First-principles data

tetragonal Al2NiRu (P4/mmm) by r2SCAN => E_f -0.74 eV per atom
hexagonal La2O3 (P-3m1), neutral La interstitial, 30-atom cell by PBE (remark: doubtful: the moment doesn't fit the electron count, so bands are partly filled on this k-mesh) => net magnetic moment of the simulation cell (spin only) 0.625 Bohr magnetons, maximum site-projected spin moment 0.189 Bohr magnetons
monoclinic Fe3Mn2Ni4Pt3 (Pm) by PBEsol => net magnetization 1.43 μ_B/atom
TiVO3 (R3c), neutral Ti-on-V antisite, 40-atom cell by LDA => computed occupied-unoccupied gap 0.000 eV
Al2PAs (R3m), (11-20) surface, 9.9 Å film by HSEsol => ionization energy 5.98 eV
rhombohedral ordered Cd0.5Zn0.5Se (R3m) by PBEsol => V/N 25.1 A^3/atom
monoclinic NbSe4Te4W3 (Pm) by r²SCAN+rVV10 (remark: doubtful) => average DOS within approximately ±0.4 eV of the Fermi level 0.294 states/eV per atom
monoclinic ordered Sn0.5Ge0.5Te (Pm), neutral Te self-interstitial, 24-atom simulation cell by PBEsol => largest atomic shift in the host crystal 2.043 Å
trigonal AsGa3PSb (P3m1), Sb-site Se, sublattice concentration 1/4 by LDA (remark: doubtful: it includes the strain energy of another functional's geometry) => ΔE_sub -0.45 eV
orthorhombic nickel monosilicide (Pmmn), (010) slab, 8.2 Å thick by r2SCAN => average DOS within approximately ±0.2 eV of the Fermi level 0.268 states/eV per atom
CuAl2SiN4 (P-6m2) by PET-MAD-S 1.6 (machine-learned potential) => compression modulus 206 GPa
tetragonal ordered Hf0.5Zr0.5N (P4/mmm), (110) slab, 6.8 Å thick by rVV10 => average DOS within approximately ±0.2 eV of the Fermi level 0.391 states/eV per atom
β-NOTa (P2_1/c), neutral O-site vacancy, relative to the pure elements, supercell of 24 atoms by PBE => formation energy E_f 5.31 eV
Heusler Ru2SnTi (Fm-3m), (110) slab, 8.8 Å thick by r2SCAN => average nearest-neighbor distance ⟨dNN⟩ 2.590 Å, slab thickness between the outermost nuclei 7.154 Å, minimum nearest-neighbour distance 2.537 Å
monoclinic PbSSnTe (Cm), (010) slab, 8.8 Å thick by WC (remark: doubtful: it includes the strain energy of another functional's geometry) => γ_surf 0.31 J m-2
fluorite-type cobalt disilicide, (111) slab, 18.4 Å thick by PBE => average DOS within approximately ±0.2 eV of the Fermi level 0.475 states/eV per atom
tellurium-I, (10-11) slab, 19.2 Å thick by PBEsol => average nearest-neighbor distance ⟨dNN⟩ 2.893 Å, slab thickness between the outermost nuclei 15.98 Å, minimum nearest-neighbour distance 2.817 Å
hexagonal B3Ru2 (P6_3/mmc), (10-10) slab, 10.0 Å thick by PBE => vacuum work function 5.01 eV
orthorhombic AlW2 (Fmmm), (001) slab, 13.1 Å thick by EAM (force field) => γ_surf 2.92 J m-2
HfTaTe4 (P2/m), sheet, 1 layer by r²SCAN+rVV10 => average DOS within approximately ±0.2 eV of the Fermi level 0.503 states/eV per atom
tetragonal ordered InP0.5As0.5 (I-42d), (110) slab, 8.4 Å thick by MACE-MPA-0 (machine-learned potential) => γ_surf 0.51 J m-2
TaNbP2 (Imm2), (100) surface, 5.0 Å film by LDA (remark: doubtful: it includes the strain energy of another functional's geometry) => γ_surf 3.13 J m-2
hexagonal ordered Ta0.5Nb1.5VN3 (P-62m), (10-10) slab, 4.3 Å thick by PBE => average nearest-neighbor distance ⟨dNN⟩ 2.037 Å, slab thickness between the outermost nuclei 2.825 Å, minimum nearest-neighbour distance 1.963 Å
marcasite-type ruthenium diphosphide (Pnnm), neutral P-site vacancy, supercell of 24 atoms, under ruthenium-rich conditions by vdW-DF2 (remark: doubtful: it includes the strain energy of another functional's geometry) => formation energy E_f 2.02 eV
L12 Al3Li, (111) slab, 11.6 Å thick by PBE+D2 (remark: doubtful) => average DOS within approximately ±0.2 eV of the Fermi level 0.402 states/eV per atom
monoclinic Mo6W (C2/m) by PET-MAD-S 1.6 (machine-learned potential) => V/N 15.9 A^3/atom
trigonal SSeSn (P3m1) by r²SCAN+rVV10 => computed bandgap energy 1.00 eV; vs measured: SSeSn (alloy, P-3m1): band gap = 1.59 eV (nanostructure, diffuse reflectance)
monoclinic Al6HfNb (C2/m), (010) slab, 9.7 Å thick by PBE => average DOS within approximately ±0.2 eV of the Fermi level 0.520 states/eV per atom
orthorhombic ordered CdS0.75Se0.25 (Amm2) by r²SCANh => computed bandgap energy 1.81 eV
rhombohedral ordered LiZnP0.5As0.5 (R3m) by HSE06 => computed Eg (direct) 1.845 eV
SnBiSbSe4 (R3m) by PBE0 => computed bandgap energy 0.94 eV
tetragonal BiLaSr (I4/mmm), (100) slab, 9.8 Å thick by PBE => γ_surf 0.61 J m-2